| compound | space group | case | functional | remark | result | experiment |
|---|---|---|---|---|---|---|
| α-GeTe | R3m | (11-20) surface, 6.3 Å film | HSEsol | - | electron affinity χ 4.36 eV | GeTe (R3m): electron affinity = 4.2 eV (2e+20 carriers per cm³, from Al-Al2O3-GeTe junction, tunnelling) |
| Fe3Ni4 | R3m | - | PBE | - | formation enthalpy 0.01 eV per atom | - |
| InGa4YN6 | P3m1 | As_N (site 3 of 6), 1 out of 18 | PBE | doubtful: it includes the strain energy of another functional's geometry | substitutional energy 0.71 eV | - |
| KZnAs | P63/mmc | As_Zn^{×}, 24-atom simulation cell, with respect to the elemental phases | PET-OMat-S (machine-learned potential) | - | energy of formation 1.16 eV | - |
| Cd2ZnSeTe2 | P3m1 | - | Stillinger-Weber (force field) | - | volume 29.9 Å3/atom | - |
| WMoS4 | - | sheet | r2SCAN | - | VBM depth below vacuum 6.00 eV | - |
| In2GaAlP4 | I-4 | neutral In-on-Al antisite, 32-atom cell | PBEsol | - | mean radial shift ⟨Δr⟩ of the defect's first neighbours (negative if inward) 0.134 Å; maximum change in position of a host atom 0.136 Å | - |
| BiSbSeTe2 | C2/m | sheet, number of layers: 2 | rSCAN | - | VBM depth below vacuum 5.06 eV | - |
| Cu2O | Pn-3m | (111) surface, 4.9 Å film | PBEsol | - | VBM depth below vacuum 5.25 eV | ionisation energy = 5.78 eV ((111) face, 90 K, 6 eV laser photoemission) |
| Y2TaNbO8 | P2 | - | PBE | - | lattice parameter along the a axis 5.143 Å; lattice parameter b 5.508 Å; lattice parameter c 5.336 Å; density 6.407 g/cc; avg. NN distance rNN 1.985 Å; conventional unit cell angle β 96.30 degrees | - |
| MgZnO2 (100) | Cmmm | 11.8 Å slab | PBE | - | surface energy 2.69 J/m^2 | - |
| Sn2GeSi5 | R3m | Sn_Ge^{×}, 32-atom supercell | r2SCAN | - | mean radial shift ⟨Δr⟩ of the defect's first neighbours (negative if inward) 0.113 Å; maximum change in position of a host atom 0.159 Å | - |
| Mg2SnSiN4 | I-4 | Al_Sn, 1 out of 4 | HSE06 | - | calculated max. energy gap near EF 3.452 eV; calculated ε(lowest unoccupied) − ε(highest occupied) 0.000 eV | - |
| GeSi3O8 | P2/m | N_O (site 4 of 4), with 6.25% nitrogen | PBE+D2 | - | net spin magnetization integrated over the cell 1 Bohr magnetons; maximum atom-resolved spin moment 0.564 Bohr magnetons | - |
| BiSbTe3 | C2/m | - | r²SCAN+D3(BJ) | - | formation enthalpy -0.20 eV per atom | - |
| AgAu7 | Fm-3m | - | RPBE | - | DOS near EF (about ±0.4 eV) 0.290 states/eV per atom | - |
| TlGaPAs (11-20) | R3m | 8.3 Å slab | PBEsol | - | electron affinity χ 4.19 eV | - |
| Ga2NP | P3m1 | O_i^{×}, referenced to the elemental phases, 36 atoms per supercell, biaxial ε∥ = -4.5% in (0001) | MACE-MPA-0 (machine-learned potential) | doubtful | energy of formation -2.05 eV | - |
| GeSiO4 | P21/c | - | HSE06@PBE | - | calculated VBM–CBM gap 4.96 eV | - |
| IrCu5 | C2/m | (100) surface, 6.3 Å film | PBEsol | - | DOS near EF (about ±0.2 eV) 0.623 states/eV per atom | - |
| CoNiGeSi | P21 | - | PET-OMat-S (machine-learned potential) | - | lowest zone-center optical phonon frequency (negative if imaginary) 124.6 cm-1 | - |
| PtNiGeSi (010) | P21/m | 5.3 Å slab | r2SCAN | - | work function 4.80 eV | - |
| Fe2CoNi | P4/mmm | - | MEAM (force field) | - | volume 11.6 Å3/atom | - |
| HfSn2GeO8 | Cmm2 | Hf_Sn^{×} (site 2 of 2), 24-atom simulation cell, with respect to the elemental phases | r2SCAN | doubtful: it includes the strain energy of another functional's geometry | energy of formation -5.75 eV | - |
| TaSSe | P21/m | sheet, 3 layers | PBE+D3(BJ) | - | calculated VBM–CBM gap 0.00 eV | bulk TaSSe (phase not stated): band gap = 0 eV (a metal, no gap) |
| antifluorite sodium selenide (110) | - | 19.3 Å slab | HSE06@PBE | - | electron affinity χ 2.43 eV | - |
| NiFe (001) | Pmma | 8.6 Å slab | r2SCAN | - | DOS near EF (about ±0.2 eV) 0.589 states/eV per atom; near-EF spin polarization -49.23 %; maximum atom-resolved spin moment 3.155 Bohr magnetons | - |
| In2GaP3 | P3m1 | Ge_In (site 2 of 2), 1 out of 8 | PBEsol | - | lattice parameter along the a axis 4.050 Å; lattice parameter c 9.867 Å; average bond length at the dopant site (4 nearest neighbors) 2.391 Å; lattice volume change on a per-atom basis -0.845 % | - |
| SnSi2Ge3 | I-4m2 | - | PBEsol | - | lowest zone-center optical phonon frequency (negative if imaginary) 59.08 cm-1 | - |
| AlB5As6 | Pm | - | GFN1-xTB (tight binding) | - | volume 14.4 Å3/atom | - |
| IrCo3Si4 | R3 | V_Si^{×} (next to 6 Co, 1 Ir and 6 Si), 32-atom simulation cell, with respect to the elemental phases | PBEsol | - | energy of formation 2.61 eV | - |
| rutile SnO2 | P42/mnm | - | PBE+D3(BJ) | - | calculated direct band gap 0.435 eV | band gap = 3.5 eV (n-type electrode) |